First-principles data

crystal	symmetry	case	method	result	expt.
Y6SnS4	Cmcm	-	DFT (r2SCAN)	density 5.00 g/cm³; energy above competing phases 11 meV/atom; cohesive energy 5.47 eV/atom; states at Fermi level 0.41 per eV per atom	-
In2SnTe	Cmcm	-	r²SCAN+rVV10	shear modulus 15 GPa; Young's modulus 40 GPa	-
orthorhombic AgSbTe	Pnma, #62	elements: metals	r²SCAN+rVV10	energy of the cheapest swap of two unlike atoms 0.96 eV	-
tetragonal PtS	P42/m, #84	(120) surface plane	DFT (r2SCAN)	surface energy 1.09 J/m2	-
monoclinic SmTiO3Cl	C2/m, #12	-	DFT (r2SCAN)	bulk modulus 96 GPa	-
triclinic NaMn2O4	P-1, #2	-	r²SCAN+U	largest atomic moment 3.31 μB; magnetisation 0.00 T; lead of parallel spins over the best other order -23 meV per magnetic atom	-
SrCuN	Pnma	-	DFT (r2SCAN)	volume 17.8 Å³/atom	volume 17.92 Å³/atom (diffraction)
C40 CrSi2	P6222, #180	-	DFT (r2SCAN)	density 5.17 g/cm³; cohesive energy 4.52 eV/atom	density 4910 kg/m³ (C40)